Compound; Symmetry; System; experiment; Functional; Remark; Result
Fe2 Lu1 O4; C2/m; (001) biaxial strain, ε = -2%; -; MACE-MPA-0 (machine-learned potential); -; "E_strain -0.096 meV atom⁻¹; ⟨σ∥⟩ (tension positive) -4.067 GPa"
In1 Se1; -; 2D form; -; HSE06@PBE; -; computed direct gap Eg,dir 2.103 eV
Co4 Fe5 Pt1; P4/mmm; -; -; EAM (force field); doubtful: it relaxed to a cell whose proportions differ from the given one's by over 8%; "Voigt–Reuss–Hill shear modulus 73.66 GPa; VRH-averaged elastic modulus E 197.2 GPa; C11 250.1 GPa; C12 188.0 GPa; C13 180.9 GPa; C33 236.7 GPa"
4H-PbI2; P63mc; -; volume 41.84 Å³/atom (diffraction); rev-vdW-DF2; -; atomic volume 42.8 Å³/atom